Simulation summary

With r2SCAN meta-GGA, we obtain for a (101)-oriented film of WGe2 (about 12 Å thick, with aluminum in place of the outermost germanium) a work function of 4.5 eV.

With DFT (PBEsol), we obtain for the (11-20) surface of Mo3Ru2Ni [P-6m2] (5.4 Å film) a work function of 4.4 eV.

With r2SCAN meta-GGA, we obtain for Ca3Zn2Si4(010) [C2/m] (6.1 Å thin film) (remark: doubtful: the cell's symmetry or starting geometry may have kept it from a lower structure) a work function of 3.8 eV.

Calculations on CaIn2Ga2(100) [I4/mmm] (6.8 Å thin film) with DFT (PBEsol) yield a work function of 4.2 eV.

With HSE06 hybrid DFT, we obtain for Sc2As(001) [P4/nmm] (14.8 Å thin film) a work function of 2.4 eV.

With DFT (PBEsol), we obtain for HfTi2N2(100) [Immm] (7.7 Å thin film) a work function of 3.3 eV.

Calculations on the (001) surface of ZrAuGa [Pnma] (11.8 Å film) with HSE06 hybrid DFT yield a work function of 4.0 eV.

Calculations on the (100) surface of Ta4CS5 [C2/m] (7.3 Å film) with DFT (PBEsol) yield a work function of 4.2 eV.

Calculations on Ruddlesden-Popper Sr3Fe2O6(101) (11.2 Å thin film) with DFT (PBEsol) (remark: not the ground state) yield a work function of 3.4 eV.

Calculations on Cl substituting for S (next to 2 Nb and 1 W) in a sheet of NbWS2Te2 (1 in 12) with HSE06 hybrid DFT (remark: doubtful: the cells may differ in a second way, such as a distortion that only some of them made, so their differences needn't come from the stated change) yield a work function of 5.0 eV.

With r2SCAN meta-GGA, we obtain for an In_Pd center in a sheet of PdGeS3 (1 out of 4) (remark: doubtful) a work function of 5.0 eV.

With HSEsol, we obtain for Rh2Cu5(001) [C2/c] (10.0 Å thin film) a work function of 4.4 eV.

With r²SCAN+SOC, we obtain for LaZnSi(110) [I4_1md] (4.5 Å thin film) a work function of 3.1 eV.

Calculations on the (0001) surface of Ga2PAs [R-3m] (13.0 Å film) with DFT (PBEsol) yield a work function of 4.1 eV.

Calculations on SrPt2ZnGe(100) [I-4m2] (6.5 Å thin film) with DFT (PBEsol) yield a work function of 3.9 eV.

With rev-vdW-DF2, we obtain for the (001) surface of ZrCrB [P4/nmm] (20.1 Å film) a work function of 3.8 eV.

With HISS, we obtain for a (001)-oriented film of Au2Ag3Zn6 (thickness t ≈ 10 Å (ordered-cell indices), Hg substitution at the outermost Au sites) a work function of 4.5 eV.

Calculations on the (100) surface of SrZn2InGa [Imm2] (8.7 Å film) with r²SCAN+D4 (remark: doubtful: the cell isn't fully relaxed) yield a work function of 3.7 eV.

Calculations on CaCo2B2N(100) [I4/mmm] (6.9 Å thin film) with HSE12s (remark: doubtful: this k-mesh is coarse for a metal) yield a work function of 3.8 eV.

With r2SCAN meta-GGA, we obtain for the (10-10) surface of BaMgCu2 [P63/mmc] (7.8 Å film) a work function of 2.9 eV.

Calculations on Sc2SiS(11-20) [R-3m] (9.2 Å thin film) with r²SCAN+rVV10 yield a work function of 4.1 eV.

With HISS, we obtain for a (10-10) film of MgZrAl (about 14 Å thick (on the ordered crystal's own axes), with Ga for the outermost Al) a work function of 4.0 eV.

With r²SCAN+SOC, we obtain for TaV5W6(001) [Immm] (6.5 Å thin film) a work function of 4.9 eV.

Calculations on a (001) film of NbV6Mo2 (about 9 Å thick (on the ordered crystal's own axes), with Ti for the outermost V) with HSE06 hybrid DFT yield a work function of 3.2 eV.

With optB88-vdW, we obtain for the (110) surface of RhPt2Al3 [P4/mmm] (8.2 Å film) a work function of 4.8 eV.

With HSE06 hybrid DFT, we obtain for Mg5ZnGa6(001) [Immm] (6.3 Å thin film) a work function of 3.8 eV.

Calculations on Sc4IrCo2(10-11) [R-3m] (11.2 Å thin film) with optPBE-vdW yield a work function of 3.1 eV.

With BLYP, we obtain for SrAg2GaSn(010) [Imm2] (9.0 Å thin film) a work function of 2.9 eV.

Calculations on CoIn2(101) [I4/mcm] (10.5 Å thin film) with DFT-LDA yield a work function of 4.6 eV.

With HSE06 hybrid DFT, we obtain for PtNiAl2(110) [Fm-3m] (10.5 Å thin film) a work function of 4.8 eV.

With MS-B86bl, we obtain for Y2C electride(10-11) [R-3m] (12.2 Å thin film) a work function of 2.7 eV. Experimentally, Y2C (R-3m) has a work function of 2.9 eV (polycrystal, photoelectron spectroscopy).

With HSE03, we obtain for the (100) surface of RuWO5 [Pmma] (3.8 Å film) (remark: doubtful: the k-mesh, or the interpolation on it, may be too coarse) a work function of 4.8 eV.